Calculated properties

Heusler GaNbNi2; TPSS; D(E) averaged from about 0.2 eV below to about 0.2 eV above EF: 0.595 states/eV per atom; average electron speed at the Fermi level: 3.265 10⁵ m/s
GeLaRh (space group P-6m2), using the LaNiGe cell parameters; HSE06; D(E) averaged from about 0.2 eV below to about 0.2 eV above EF: 0.711 states/eV per atom; average electron speed at the Fermi level: 4.251 10⁵ m/s
Ir2MoTa (space group I-4m2); r2SCAN+rVV10; D(E) averaged from about 0.2 eV below to about 0.2 eV above EF: 0.827 states/eV per atom; average electron speed at the Fermi level: 4.135 10⁵ m/s
AlBCr2 (space group P63/mmc), ε_[11-20] = -1.6%, uniaxial; LDA; D(E) averaged from about 0.2 eV below to about 0.2 eV above EF: 0.856 states/eV per atom; E_strain: 2.425 meV atom⁻¹; axial stress under uniaxial loading (tensile positive): -4.522 GPa
Ni5V (space group Cmmm); r2SCAN; D(E) averaged from about 0.2 eV below to about 0.2 eV above EF: 1.072 states/eV per atom
In3Pd2 (space group P-3m1), +2% [11-20] uniaxial strain, lateral dimensions fixed; HISS; D(E) averaged from about 0.2 eV below to about 0.2 eV above EF: 0.221 states/eV per atom; E_strain: 3.528 meV atom⁻¹; axial stress under uniaxial loading (tensile positive): 2.953 GPa
WC-type HfS (space group P-6m2); HSE06; D(E) averaged from about 0.2 eV below to about 0.2 eV above EF: 0.048 states/eV per atom
Sc3Rh3Ge2Si (space group P-62m); r2SCAN; D(E) averaged from about 0.2 eV below to about 0.2 eV above EF: 0.355 states/eV per atom
Mg2NiPd (space group Fm-3m), on the lattice of Mg2NiCu; LDA (VWN); D(E) averaged from about 0.2 eV below to about 0.2 eV above EF: 0.511 states/eV per atom; average electron speed at the Fermi level: 5.856 10⁵ m/s; max. atomic spin moment ms: 0.000 Bohr magnetons
AgPt5 (space group P4/mmm); OFR2; D(E) averaged from about 0.2 eV below to about 0.2 eV above EF: 1.412 states/eV per atom
Cu2Ta3 (space group I4/mmm), at 4 gigapascals; AM05; D(E) averaged from about 0.2 eV below to about 0.2 eV above EF: 0.555 states/eV per atom
Al3Au4Ga (space group P4/mmm); AM05; D(E) averaged from about 0.2 eV below to about 0.2 eV above EF: 0.353 states/eV per atom
Hf2AlSi2 (space group Immm); WC; D(E) averaged from about 0.2 eV below to about 0.2 eV above EF: 0.411 states/eV per atom
Ag2Ba3Mg (space group P4/mmm), using the Ca3MgAg2 cell parameters; r2SCAN; D(E) averaged from about 0.2 eV below to about 0.2 eV above EF: 0.908 states/eV per atom; free-carrier plasma energy averaged over all directions: 4.508 eV; ab-plane unscreened plasma frequency: 4.416 eV; unscreened plasma frequency along c: 4.686 eV; ρ0λ averaged over transport directions: 12.13 10⁻¹⁶ Ω m²; bulk resistivity × MFP, basal plane: 12.18 10⁻¹⁶ Ω m²
Sc2HfTe4 (space group Cmmm), +1% biaxial strain in the (001) plane; r2SCAN+SOC; D(E) averaged from about 0.2 eV below to about 0.2 eV above EF: 0.614 states/eV per atom
Al2BaMgZn2 (space group P-3m1); MS2; D(E) averaged from about 0.2 eV below to about 0.2 eV above EF: 0.436 states/eV per atom
AlCMoTa (space group P63mc); BEEF-vdW; D(E) averaged from about 0.2 eV below to about 0.2 eV above EF: 0.436 states/eV per atom
GaGeMg4Pt2 (space group P-6m2); HSE06; D(E) averaged from about 0.2 eV below to about 0.2 eV above EF: 0.141 states/eV per atom
BaIn2Lu (space group P4/mmm); HSE06; D(E) averaged from about 0.2 eV below to about 0.2 eV above EF: 0.573 states/eV per atom; average electron speed at the Fermi level: 5.808 10⁵ m/s
L21 Co2SnTi; PBEsol+SOC; D(E) averaged from about 0.2 eV below to about 0.2 eV above EF: 0.386 states/eV per atom; max. atomic spin moment ms: 1.039 Bohr magnetons; largest magnitude of the atomic orbital moment μL: 0.039 Bohr magnetons; vs measured: ordered moment = 1.03 μB (for Co, Moment per Co)
AgRbSeTe2 (space group C2/c); PBEsol; D(E) averaged from about 0.2 eV below to about 0.2 eV above EF: 0.242 states/eV per atom; isotropic shear modulus μ (Hill approximation): 7.43 GPa; E_Hill: 20.49 GPa; ν_VRH: 0.378; polycrystalline P-wave velocity: 2.617 km/s; transverse acoustic velocity vT in polycrystalline form: 1.158 km/s
YNiHgSn2 (space group I-4m2); optB86b-vdW; D(E) averaged from about 0.2 eV below to about 0.2 eV above EF: 0.352 states/eV per atom
NbTaV4 (space group F-43m); LDA (VWN); D(E) averaged from about 0.2 eV below to about 0.2 eV above EF: 1.556 states/eV per atom
Ti4Cd3 (space group P6/mmm), on the lattice of Ti4In3; PBEsol; D(E) averaged from about 0.2 eV below to about 0.2 eV above EF: 1.196 states/eV per atom; spin polarization near the Fermi level: -8.27 %; max. atomic spin moment ms: 0.478 Bohr magnetons
B2Ir2LaN (space group I4/mmm), ε_[001] = -0.8%, uniaxial; r2SCAN; D(E) averaged from about 0.2 eV below to about 0.2 eV above EF: 0.152 states/eV per atom; E_strain: 0.585 meV atom⁻¹; axial stress under uniaxial loading (tensile positive): -1.771 GPa
orthorhombic GeNi, ε_[010] = +1.5%, uniaxial; LDA; D(E) averaged from about 0.2 eV below to about 0.2 eV above EF: 0.331 states/eV per atom
MgZn5 (space group P-62m); LDA (VWN) (remark: doubtful); D(E) averaged from about 0.2 eV below to about 0.2 eV above EF: 0.285 states/eV per atom
FeGaInMn (space group Pmmm), -3% biaxial strain parallel to (010), zero out-of-plane strain; optB88-vdW; D(E) averaged from about 0.2 eV below to about 0.2 eV above EF: 0.682 states/eV per atom; average electron speed at the Fermi level: 3.676 10⁵ m/s; spin polarization near the Fermi level: -48.96 %; max. atomic spin moment ms: 2.655 Bohr magnetons; E_strain: 26.36 meV atom⁻¹; mean in-plane normal stress in the tension-positive convention: -10.10 GPa
HfMg2N4Ta (space group P2/m); HSE06; D(E) averaged from about 0.2 eV below to about 0.2 eV above EF: 0.162 states/eV per atom
CoFeRhSi (space group F-43m), ε_[001] = -1%, uniaxial; PBEsol; D(E) averaged from about 0.2 eV below to about 0.2 eV above EF: 1.377 states/eV per atom; average electron speed at the Fermi level: 2.016 10⁵ m/s; spin polarization near the Fermi level: -70.41 %; max. atomic spin moment ms: 2.838 Bohr magnetons; E_strain: -0.306 meV atom⁻¹; axial stress under uniaxial loading (tensile positive): 0.404 GPa
GaMnSi (space group I4/mmm); HSE12s; D(E) averaged from about 0.2 eV below to about 0.2 eV above EF: 0.176 states/eV per atom
Co2GeNiSi (space group P-6m2); AM05; D(E) averaged from about 0.2 eV below to about 0.2 eV above EF: 0.898 states/eV per atom